tetragonal perovskite BaTiO3
functional: DFT (PBE)
volume: 13.4 Å³/atom
lab value: volume = 12.86 Å³/atom (diffraction)

trigonal Ga2AlN3 (P3m1), at p = 16 GPa
functional: DFT (PBEsol)
volume: 10.3 Å³/atom

CsCl-type CsAu, at p = 8 GPa
functional: PET-OMAD-S+D3(BJ) (machine-learned potential)
volume: 26.0 Å³/atom
lab value: CsAu (Pm-3m) at ambient pressure: volume = 38.71 Å³/atom (diffraction)

MgS2 (P63/mmc)
functional: PBEsol+D3(BJ)
volume: 19.6 Å³/atom

orthorhombic In2Al2N3P (Pmm2), +1.5% (001) biaxial strain
functional: DFT (PBEsol)
volume: 15.0 Å³/atom

ZrSeTe (P-6m2), +2% uniaxial strain along [11-20]
functional: DFT-LDA
volume: 26.5 Å³/atom

tetragonal BaCuGaP2 (I-4m2)
functional: TPSS
volume: 20.5 Å³/atom

tetragonal Mn5CdSe (P4/mmm), +0.8% (001) biaxial strain
functional: DFT (PBEsol)
volume: 14.3 Å³/atom

rhombohedral ordered HgSe0.5Te0.5 (R3m)
functional: PET-OMat-S+D3(BJ) (machine-learned potential)
volume: 32.3 Å³/atom

W3MoS8 (P-6m2), at 6 GPa
functional: SevenNet-0+D3(BJ) (machine-learned potential)
volume: 16.2 Å³/atom

rhombohedral TiVCN (R3m)
functional: DFT (PBE)
volume: 9.3 Å³/atom

vacancy-ordered double perovskite K2PtBr6, at p = 2 GPa
functional: DFT-LDA
volume: 25.8 Å³/atom
lab value: K2PtBr6 (Fm-3m) at ambient pressure: volume = 30.80 Å³/atom (diffraction)

monoclinic MgCd5O6 (Cm)
functional: DFT (PBE)
volume: 16.2 Å³/atom

monoclinic ordered Ba0.5Sr0.5TiO3 (Pm), at p = 3 GPa
functional: rigid-ion Morse (force field)
remark: doubtful
volume: 12.2 Å³/atom

cubic ordered Sn0.75Si0.25C (P-43m)
functional: DFT (PBE)
volume: 15.0 Å³/atom

orthorhombic Sc2InYN4 (Cmmm)
functional: DFT (PBEsol)
volume: 12.3 Å³/atom

trigonal ordered Cd0.5Zn0.5S (P3m1), -4.5% (0001) biaxial strain
functional: DFT (r2SCAN)
volume: 21.1 Å³/atom

HfTi3N4 (P4/mmm)
functional: DFT (PBE)
volume: 10.2 Å³/atom

In2AlPAs2 (P3m1)
functional: PET-OMAD-S (machine-learned potential)
volume: 25.5 Å³/atom

rhombohedral MoSTe (R3m), -2.4% (0001) biaxial strain
functional: PET-MAD-S 1.6+D3(BJ) (machine-learned potential)
volume: 20.3 Å³/atom

Pt3Cu (Pmmm)
functional: DFT (PBE)
volume: 14.8 Å³/atom

romarchite (SnO)
functional: PBE+D3(BJ)
volume: 17.5 Å³/atom
lab value: volume = 17.46 Å³/atom (diffraction)

WSTe (P-6m2), at 3 GPa
functional: PET-MAD-S 1.6+D3(BJ) (machine-learned potential)
volume: 20.2 Å³/atom

orthorhombic Hg4PbSiP4 (Amm2)
functional: PET-MAD-S 1.6 (machine-learned potential)
remark: doubtful: it relaxed to a cell whose proportions differ from the given one's by over 8%
volume: 24.1 Å³/atom

trigonal TiZr2O6 (P-3m1)
functional: DFT (PBE)
volume: 10.6 Å³/atom

trigonal TiOTe (P3m1)
functional: r²SCAN+rVV10
volume: 18.5 Å³/atom

monoclinic Hf2VC3 (P21/m)
functional: DFT (r2SCAN)
volume: 11.3 Å³/atom

full-Heusler FeCo2Ge
functional: DFT (r2SCAN)
volume: 11.6 Å³/atom

orthorhombic Pt2InAs (Pmn21)
functional: PET-OMAD-S (machine-learned potential)
volume: 17.7 Å³/atom

rhombohedral AgFeO2 (R-3m), +3% [1-100] uniaxial strain
functional: DFT (PBEsol)
volume: 10.9 Å³/atom
lab value: unstrained AgFeO2 (R-3m): volume = 12.39 Å³/atom (diffraction)

Ge2SbGaTe5 (P3m1), +1.5% biaxial strain in the (0001) plane
functional: DFT-LDA
volume: 27.3 Å³/atom

trigonal LaAl3O6 (P3m1)
functional: DFT (PBEsol)
volume: 11.7 Å³/atom